Simulation summary

With r²SCAN+rVV10, we obtain for Sn(CH3)2(SCN)2 (Pmmn) a volume of 13.5 A^3/atom. In experiments on Sn(CH3)2(SCN)2 (Pmmn), the volume is 13.92 Å³/atom (174 K, diffraction). With r²SCAN, we obtain for CoNi9Sb2 (P4/mmm) a volume of 12.0 A^3/atom. Calculations on Ti5GaSi2 (I4/mcm) with r²SCAN yield a volume of 15.8 A^3/atom. Calculations on BaFeCoAs2 (I-4m2) with r²SCAN yield a volume of 20.8 A^3/atom. Calculations on TiNbZn (P4/nmm) with r²SCAN yield a volume of 16.5 A^3/atom. Calculations on BaSbF (P2_1/m) with r²SCAN+rVV10 yield a volume of 28.8 A^3/atom. Calculations on Ce3Mn2N6 (I4/mmm) with r²SCAN yield a volume of 12.4 A^3/atom. Calculations on Cu5Si (P-62m) with r²SCAN yield a volume of 11.5 A^3/atom.